DFT results

At the DFT-r2SCAN level, Ti5Se4 [I4/m] (+0.75% biaxial strain in the (001) plane) shows an electronic density of states near the Fermi level (within about 0.2 eV) of 0.727 states/eV per atom, an elastic strain energy of 1.287 meV atom⁻¹ and an average in-plane normal stress (+ tensile, − compressive) of 1.384 GPa.
At the DFT-PBEsol level, Ba2Pt5Pd5 [Cmmm] (under biaxial strain of -0.75% in the (001) plane) shows a mean atomic volume of 18.5 A^3/atom.
According to DFT-r2SCAN, IrCu [Pm-3m] (remark: doubtful) has an electronic density of states near the Fermi level (within about 0.2 eV) of 0.821 states/eV per atom and a max. atomic spin moment m_s of 0.730 μB.
According to MACE-MPA-0 (machine-learned potential), AuAg3Sn4 [C2/m] has a lowest ω_opt(Γ) (< 0 if imaginary) of 37.68 cm^-1.
According to DFT-PBEsol, C16 Al2Cu (under biaxial strain of +3% in the (001) plane) has a lattice strain Δd/d_0 of the (001) planes of -1.702 %.
Measurements on LaNbO4 (C2/c) find a highest zone-centre phonon of 803 cm⁻¹ (at room temperature, by Raman spectroscopy, on a polycrystal). At the PET-MAD-S 1.6 (machine-learned potential) level, scheelite LaNbO4 (P = 6 GPa) (remark: without LO-TO splitting) shows a top zone-centre optical mode of 772 cm^-1.
At the GFN1-xTB (tight binding) level, SnSi2 [I-4m2] (under biaxial strain of +1.6% in the (110) plane) shows an elastic strain energy of 3.784 meV atom⁻¹ and an average in-plane normal stress (+ tensile, − compressive) of 1.495 GPa.
At the DFT-PBE level, Ga3AlN4 [Cm] shows a mean atomic volume of 11.5 A^3/atom.